Calculated properties

Within PBE, HfSi$_{5}$N$_{8}$ (Pm) is found to have a formation enthalpy of -1.01 eV/atom.
Within PBE0@PBE, InAlO3 (R3c) is found to have a calculated bandgap energy of 4.75 eV.
Within PBE+D3(BJ), W$_{3}$MoTeSe$_{7}$ (Pm) ((001)-plane biaxial strain: -1.5%) is found to have a maximum first-shell Se–neighbour separation r$_{max}$ of 2.634 Å and an out-of-plane strain ε$_{⊥}$ for the (001) orientation of 1.418 %.
Al$_{3}$NPSb (Cm) was studied in LDA, where its density of states within about 0.2 eV of the Fermi energy equals 0.174 states/eV per atom.
tungsten rhenium sulfide (WReS$_{4}$) (P-6m2) (at 1 GPa) was studied in optB86b-vdW, where its calculated bandgap energy equals 0.00 eV.
GaAl (Cmmm) was studied in r²SCAN (remark: doubtful: the k-mesh, or the interpolation on it, may be too coarse), where its density of states within about 0.2 eV of the Fermi energy equals 0.388 states/eV per atom and its mean carrier speed at the Fermi energy equals 15.41 10⁵ m/s.
Within PBEsol, D022 TiAl3 (I4/mmm) is found to have a lattice parameter a of 3.817 Å, a lattice constant c of 8.546 Å, a density of 3.436 g cm⁻³, a ⟨d$_{NN}$⟩ of 2.699 Å and a d$_{min}$(Al–any atom) of 2.699 Å. Experiment gives TiAl3 (I4/mmm) a = 3.844, c = 8.596 Å (D0_22) and a density of 3.4 g/cm³.
Within PBEsol, Cs$_{2}$PbGeI$_{6}$ (Fm-3m) (+3% equibiaxial strain in (001), other strain components zero) is found to have a ⟨d$_{NN}$⟩ of 3.257 Å, a shortest center-to-vertex distance in the I coordination polyhedron of 2.918 Å and a maximum first-shell I–neighbour separation r$_{max}$ of 3.217 Å.
Within PBE, SiWO$_{5}$ (I4mm) (at 3 GPa) is found to have a lattice parameter a of 4.937 Å, a lattice constant c of 8.498 Å, a density of 4.681 g cm⁻³, a ⟨d$_{NN}$⟩ of 1.716 Å, a shortest center-to-vertex distance in the Si coordination polyhedron of 1.686 Å and a maximum first-shell Si–neighbour separation r$_{max}$ of 1.710 Å.
Re$_{2}$SSe$_{2}$Te (P3m1) was studied in MS2, where its density of states within about 0.2 eV of the Fermi energy equals 0.699 states/eV per atom, its spin polarization ratio near the Fermi energy equals 25.28 % and its maximum local spin moment equals 0.401 μ_B.
vanadium molybdenum indium oxide (V$_{2}$Mo$_{4}$InO$_{17}$) (P-3m1) was studied in PBE+U, where its formation enthalpy equals -2.04 eV/atom.
ZrO2 (Pca21) (-1.2% uniaxial strain along [100]) was studied in LDA, where its calculated direct gap E$_{g}$,dir equals 3.966 eV. In the lab, unstrained ZrO2 (monoclinic, P21/c) shows a smallest direct gap of 5.3 eV (electron energy loss spectroscopy).